As measured, CdTe (P63mc) has a band gap of 1.47 eV (film, UV-Vis absorption). HSE06@PBE predicts that a (11-20)-oriented wurtzite cadmium(II) telluride surface (P6<sub>3</sub>mc) (t<sub>film</sub> = 9.4 Å) has a computed E<sub>gap</sub> of 2.21 eV.